Simulation summary

| Crystal | Space group | Case | Method | Result | measured |
|---|---|---|---|---|---|
| BCa$_2$FN$_2$ | Pnma | evaluated at temperature T = 300 K | r2SCAN meta-GGA | lattice thermal conductivity (a) 3.9 W/(m K); lattice thermal conductivity (b) 6.8 W/(m K); lattice thermal conductivity (c) 2.7 W/(m K) | - |
| CuGeSiP3 | Cm | at 600 K | r2SCAN meta-GGA | lattice thermal conductivity (a) 12 W/(m K); lattice thermal conductivity (b) 15 W/(m K); lattice thermal conductivity (c) 10 W/(m K) | - |
| CaCoF$_6$ | R-3 | evaluated at temperature T = 300 K | r2SCAN+U | lattice thermal conductivity (a) 1.5 W/(m K); lattice thermal conductivity (b) 1.5 W/(m K); lattice thermal conductivity (c) 2.2 W/(m K) | - |
| ordered Sr$_{0.375}$Ca$_{0.625}$Te | R-3m | evaluated at temperature T = 300 K | r2SCAN+rVV10 | lattice thermal conductivity (a) 5.4 W/(m K); lattice thermal conductivity (b) 5.4 W/(m K); lattice thermal conductivity (c) 6.4 W/(m K) | - |
| Pd$_3$P$_2$S$_8$ (palladium thiophosphate) | P-3m1 | evaluated at temperature T = 300 K | r2SCAN+rVV10 | lattice thermal conductivity (a) 3.0 W/(m K); lattice thermal conductivity (b) 3.0 W/(m K); lattice thermal conductivity (c) 2.4 W/(m K) | - |
| Cl$_2$Cu$_2$O | Fddd | evaluated at temperature T = 300 K | r2SCAN meta-GGA | lattice thermal conductivity 4.2 W/(m K); isotopically pure lattice thermal conductivity 4.2 W/(m K); lattice thermal conductivity in 100 nm grains 3.2 W/(m K); lattice thermal diffusivity 2.0 mm²/s; isochoric heat capacity 2.06 MJ/(m³ K); heat capacity weighted anharmonic linewidth percent of frequency 2.0 | - |
| Ca$_2$O$_8$W$_3$ | Cm | evaluated at temperature T = 600 K | r2SCAN+U | lattice thermal conductivity 5.0 W/(m K); isotopically pure lattice thermal conductivity 5.0 W/(m K); lattice thermal conductivity in 100 nm grains 3.5 W/(m K); lattice thermal diffusivity 1.6 mm²/s; isochoric heat capacity 3.03 MJ/(m³ K); heat capacity weighted anharmonic linewidth percent of frequency 2.5 | - |
| B$_4$NiO$_7$ | Cmcm | evaluated at temperature T = 300 K | r2SCAN+U | lattice thermal conductivity (a) 33 W/(m K); lattice thermal conductivity (b) 37 W/(m K); lattice thermal conductivity (c) 38 W/(m K) | - |
| ClHoO$_3$Se | Pnma | evaluated at temperature T = 600 K | r2SCAN meta-GGA | lattice thermal conductivity 1.2 W/(m K); isotopically pure lattice thermal conductivity 1.2 W/(m K); lattice thermal conductivity in 100 nm grains 1.1 W/(m K); lattice thermal diffusivity 0.58 mm²/s; isochoric heat capacity 2.12 MJ/(m³ K); heat capacity weighted anharmonic linewidth percent of frequency 7.2 | - |
| 2H-MoSe2 | P63/mmc | at 300 K | r2SCAN+rVV10 | lattice thermal conductivity (a) 49 W/(m K); lattice thermal conductivity (b) 49 W/(m K); lattice thermal conductivity (c) 1.6 W/(m K) | thermal conductivity = 30 W/(m K) (in the basal plane, 295 K, frequency-domain magneto-optical Kerr effect), thermal conductivity = 2.5 W/(m K) (along c, 295 K, time-domain thermoreflectance) |
| B$_2$MnO$_6$Sn$_2$ | C2/m | evaluated at temperature T = 600 K | r2SCAN+U+rVV10 | lattice thermal conductivity 1.7 W/(m K); isotopically pure lattice thermal conductivity 1.7 W/(m K); lattice thermal conductivity in 100 nm grains 1.5 W/(m K); lattice thermal diffusivity 0.63 mm²/s; isochoric heat capacity 2.75 MJ/(m³ K); heat capacity weighted anharmonic linewidth percent of frequency 6.0 | - |
| monoclinic Pr3Si2S8I | C2/c | T/K = 600 | r2SCAN meta-GGA | lattice thermal conductivity 0.65 W/(m K); isotopically pure lattice thermal conductivity 0.65 W/(m K); lattice thermal conductivity in 100 nm grains 0.59 W/(m K); lattice thermal diffusivity 0.40 mm²/s; isochoric heat capacity 1.63 MJ/(m³ K); heat capacity weighted anharmonic linewidth percent of frequency 5.2 | - |